Simulation summary

MgYIr2In2 (P-3m1) | BLYP | density of states within about 0.2 eV of the Fermi energy 0.428 states/eV per atom
Y2In2S (R-3m), +2% biaxial strain in the (0001) plane | r2SCAN+D3(BJ) | density of states within about 0.2 eV of the Fermi energy 0.591 states/eV per atom | strain energy per atom 5.585 meV per atom | half-trace of the in-plane stress tensor (compression negative) 1.644 GPa
NbWSe3Te (P3m1) | HSE06+D3(BJ) | density of states within about 0.2 eV of the Fermi energy 0.464 states/eV per atom
Sn3Si2C3 (Fmm2), on the lattice of Ge3Si2C3 | DFT (PBEsol) | density of states within about 0.2 eV of the Fermi energy 0.110 states/eV per atom
MgCu3B (Amm2) | TM | density of states within about 0.2 eV of the Fermi energy 0.365 states/eV per atom
Ta3NbW4 (Cmmm) | HISS+SOC | density of states within about 0.2 eV of the Fermi energy 0.659 states/eV per atom
RuPd5 (P-62m), +3% uniaxial strain along [11-20], other dimensions held | r2SCAN+rVV10 | density of states within about 0.2 eV of the Fermi energy 1.884 states/eV per atom | strain energy per atom 11.64 meV per atom | σ (uniaxial, tension positive) 8.148 GPa
Ba2NbSnO6 (P4/mmm) | DFT-LDA | density of states within about 0.2 eV of the Fermi energy 0.346 states/eV per atom
Ag2ScSn (P4/mmm) | r2SCAN meta-GGA | density of states within about 0.2 eV of the Fermi energy 0.548 states/eV per atom | mean Fermi velocity ⟨v_F⟩ 5.553 10⁵ m/s | direction-averaged Drude plasma frequency 5.198 eV | ω_p (basal plane) 5.016 eV | c-axis Drude plasma frequency 5.543 eV | product of resistivity and electron mean free path, averaged over directions 12.71 10⁻¹⁶ Ω m²
ZrVW (P4/nmm) | DFT (PBEsol) | density of states within about 0.2 eV of the Fermi energy 1.206 states/eV per atom | isotropic shear modulus μ (Hill approximation) 35.13 GPa | Hill-averaged Young's modulus 98.06 GPa | C11 255.0 GPa | C12 125.1 GPa | C13 119.3 GPa
YCuPdIn (F-43m) | DFT-LDA | density of states within about 0.2 eV of the Fermi energy 0.573 states/eV per atom | mean Fermi velocity ⟨v_F⟩ 5.472 10⁵ m/s
Y2Zr3Zn2 (R3m) | r2SCAN meta-GGA (remark: doubtful: the average over energy may be far from the value at the Fermi level itself, and can even change the other way) | density of states within about 0.2 eV of the Fermi energy 0.492 states/eV per atom
HfNb2RuN4 (P3m1) | HSE06 hybrid DFT | density of states within about 0.2 eV of the Fermi energy 0.130 states/eV per atom
In4GaAsSb4 (R3m), at 3 GPa | r2SCAN meta-GGA | density of states within about 0.2 eV of the Fermi energy 0.028 states/eV per atom
LaAuZnGa2 (I-4m2) | vdW-DF3-opt1 | density of states within about 0.2 eV of the Fermi energy 0.360 states/eV per atom
CeCuGe (P6_3/mmc), -1.6% biaxial strain in the (0001) plane | HSE06 hybrid DFT | density of states within about 0.2 eV of the Fermi energy 0.180 states/eV per atom | degree of spin polarisation around E_F 49.38 % | maximum site-projected spin moment 0.997 μ_B | strain energy per atom 6.834 meV per atom | half-trace of the in-plane stress tensor (compression negative) -3.213 GPa [experiment: unstrained CeCuGe (P63/mmc): ordered moment 1.11 μB (for Ce, 1.5 K, neutron powder diffraction)]
VMo2 (C2/m) | r2SCAN+rVV10 | density of states within about 0.2 eV of the Fermi energy 0.533 states/eV per atom
A15 Zr3Au | DFT-LDA | density of states within about 0.2 eV of the Fermi energy 1.063 states/eV per atom
Ga3Al2N4P (R3m) | r2SCAN+D3(BJ) | density of states within about 0.2 eV of the Fermi energy 0.067 states/eV per atom
LaZn2AlGe (Imm2) | v2-sregTM | density of states within about 0.2 eV of the Fermi energy 0.350 states/eV per atom
CoCu5 (P4/mmm), +2.25% uniaxial strain along [001], other dimensions held | optB88-vdW | density of states within about 0.2 eV of the Fermi energy 0.573 states/eV per atom | degree of spin polarisation around E_F -47.48 % | maximum site-projected spin moment 1.609 μ_B
B19 TiPt, -2% biaxial strain in the (001) plane | rev-vdW-DF2 | density of states within about 0.2 eV of the Fermi energy 0.922 states/eV per atom | mean Fermi velocity ⟨v_F⟩ 3.616 10⁵ m/s
Ni4HgSb (C2/m) | r2SCAN meta-GGA | density of states within about 0.2 eV of the Fermi energy 0.677 states/eV per atom
Nb2MoCo (P4/mmm), +2.4% uniaxial strain along [001] | DFT-LDA | density of states within about 0.2 eV of the Fermi energy 1.020 states/eV per atom | mean Fermi velocity ⟨v_F⟩ 2.893 10⁵ m/s | maximum site-projected spin moment 0.000 μ_B
La2Ag2O5 (C2/m), -3% biaxial strain in the (100) plane | MS0 | density of states within about 0.2 eV of the Fermi energy 0.268 states/eV per atom
Nb2H (C222) | DFT (PBEsol) | density of states within about 0.2 eV of the Fermi energy 0.599 states/eV per atom | mean Fermi velocity ⟨v_F⟩ 4.940 10⁵ m/s | isotropic shear modulus μ (Hill approximation) 39.48 GPa | Hill-averaged Young's modulus 110.7 GPa | direction-averaged Drude plasma frequency 6.184 eV | product of resistivity and electron mean free path, averaged over directions 7.979 10⁻¹⁶ Ω m²
Sc2CoIn (P4/mmm), -1.5% biaxial strain in the (100) plane | r2SCAN meta-GGA | density of states within about 0.2 eV of the Fermi energy 0.419 states/eV per atom | mean Fermi velocity ⟨v_F⟩ 4.708 10⁵ m/s | degree of spin polarisation around E_F 0.15 % | maximum site-projected spin moment 1.546 μ_B | strain energy per atom 4.500 meV per atom | half-trace of the in-plane stress tensor (compression negative) -2.591 GPa
Ti2NiAg (P4mm) | v2-sregTM | density of states within about 0.2 eV of the Fermi energy 0.611 states/eV per atom | mean Fermi velocity ⟨v_F⟩ 3.322 10⁵ m/s
L12 TaAl3 | HSE06 hybrid DFT | density of states within about 0.2 eV of the Fermi energy 0.429 states/eV per atom | mean Fermi velocity ⟨v_F⟩ 7.153 10⁵ m/s
CsRb3K2As2 (P3m1), -2% uniaxial strain along [0001] | DFT-LDA | density of states within about 0.2 eV of the Fermi energy 0.617 states/eV per atom
TiTaNb2 (F-43m), on the lattice of TiTaW2 | r2SCAN+SOC | density of states within about 0.2 eV of the Fermi energy 1.590 states/eV per atom | mean Fermi velocity ⟨v_F⟩ 4.434 10⁵ m/s
NbCr2C2 (R-3m), +0.75% uniaxial strain along [1-100] | r2SCAN meta-GGA | density of states within about 0.2 eV of the Fermi energy 0.909 states/eV per atom | strain energy per atom 0.706 meV per atom | σ (uniaxial, tension positive) 2.788 GPa